- tetragonal PdSe (palladium selenide) [P42/mbc, No. 135]: r2SCAN+D3 volume 20 Å³ per atom [experiment: volume 19.50 Å³/atom (153 K, diffraction)]